Calculated properties

According to DFT (r2SCAN), W7Mo24Fe in Fm-3m has a bulk modulus of 277 GPa.

At the HSE06 with spin-orbit coupling level, MgBeSn2As4 in I-42m shows an excess of the least direct gap over the band gap by HSE06 with spin-orbit coupling of 0.06 eV and a narrowing of HSE06's band gap by spin-orbit coupling of 0.12 eV.

According to r²SCAN+U ΔSCF, scaled to measurement, Gd3GaO6 in Cmc21 has an estimated energy of Ce³⁺'s lowest 4f-5d absorption of 3.00 eV.

At the DFT (r2SCAN) level, the (001) facet of Pd16B3 in C2/c shows a surface energy of 1.6 J/m2.

At the DFT (r2SCAN) level, Ba2PrGaS5 in Ima2 (remark: 4f moments left out) shows a magnetic moment of 0.0 μB/atom.

At the r²SCAN+rVV10 level, the (0001) facet of CrTi3Se8 in R-3m shows a surface energy of 0.2 J/m2.

At the DFT (r2SCAN) level, YZr2N2 in Immm shows a shear modulus of 104 GPa and a Young's modulus of 254 GPa.

At the HSEsol level, Y3SbO6 in R-3 shows a magnetic moment of 0.0 μB/atom.

At the DFT (r2SCAN) level, RhSn3 in Cmce shows a density of 8.69 g/cm³, an energy above competing phases of 33 meV/atom, a cohesive energy of 4.04 eV/atom and a states at Fermi level of 0.29 per eV per atom.

According to r²SCAN+rVV10, Ba16Sn7CS32 in P1 has a density of 4.27 g/cm³, an energy above competing phases of 36 meV/atom and a cohesive energy of 4.59 eV/atom.

At the r²SCAN+rVV10 level, NiSnCl6 in P-31c shows a formation energy of -1.2 eV/atom.

According to DFT (r2SCAN), Y3GeN2 in P63/mmc has an elongation of the equilibrium shape of 1.58, a flatness of the equilibrium shape of 1, a share of the equilibrium shape on its main form of face of 53 %, a mean surface energy of the equilibrium shape of 1.32 J/m², a formation energy of a 5 nm particle of -1.335 eV per atom and a sphericity of the equilibrium shape of 0.91.

At the the study of doping limits (r²SCAN, against HSE06's band edges) level, SnGeSi2 in I-42d shows a n-type doping limit below the conduction-band bottom of -0.43 eV, a p-type doping limit above the valence-band top of -1.26 eV and a lower doping limit of -1.26 eV.

According to r²SCAN+rVV10, Na3Mg2In3 in R-3m has a magnetic moment of 0.0 μB/atom.

According to an optimally tuned hybrid with spin-orbit coupling, Sr2PbO4 in Pbam has a theoretical band gap of 3.1 eV. In the lab, it shows a band gap of 1.75 eV (orthorhombic Pbam, powder, 300 K, UV-Vis diffuse reflectance).

According to r²SCAN+rVV10, Sc6ZnTe2 in P-62m has a magnetic moment of 0.0 μB/atom.

At the DFT (r2SCAN) level, the (110) facet of SmPd3S4 in Pm-3n shows a surface energy of 0.9 J/m2.

At the DFT (r2SCAN) level, the (102) facet of AgMg2AlSe4 in I-42m shows an ionization potential of 5.9 eV.

At the r²SCAN+rVV10 level, Li2NbOF5 in Cm shows a magnetic moment of 0.0 μB/atom.

According to DFT (r2SCAN), C4N4Te in P212121 has an electronic permittivity by r2SCAN of 3.84.

According to DFT (r2SCAN), Hf3FeSi3 in C2/m has a theoretical band gap of 0.0 eV.

According to r²SCANh, Ca8Ti8Te7SeO48 in P312 has a volume of 13 Å³/atom.

According to DFT (r2SCAN), Zr2BeSi in P21/m has a shear modulus of 100 GPa and a Young's modulus of 241 GPa.

According to DFT (r2SCAN), the point defect Si_i in IrZn15 in P-6m2 has a volume that one added Si atom takes up of 90.0 Å³ and a change of the cell's net moment with one Si atom added of 0.00 μB.

At the DFT (r2SCAN) level, CdAlSbTe in R3m shows a formation energy of -0.4 eV/atom.

At the r²SCAN+rVV10 level, Y2TlTe in Cmcm shows a density of 7.46 g/cm³, an energy above competing phases of -6 meV/atom, a cohesive energy of 4.47 eV/atom and a states at Fermi level of 0.45 per eV per atom.

According to DFT (r2SCAN), Rb2Sn3O7 in P-1 has a magnetic moment of 0.0 μB/atom.

According to G0W0 with spin-orbit coupling, Ag2GaAlSe4 in I-4 has a theoretical band gap of 2.0 eV.

At the DFT (r2SCAN) level, Ca3Ru4Ge4 in I-43m shows a bulk modulus of 117 GPa.

According to DFT (r2SCAN), CrSi in P213 has a shear modulus of 113 GPa and a Young's modulus of 274 GPa. Experimentally, CrSi (P213) has a Young's modulus of 269.78 GPa.

At the hybrid DFT (HSE06) level, SbSe2 in C2/m shows a theoretical least direct gap of 1.74 eV.

According to hybrid DFT (HSE06), BiSbTe3 in R3m (remark: without spin-orbit coupling) has a theoretical band gap of 0.4 eV.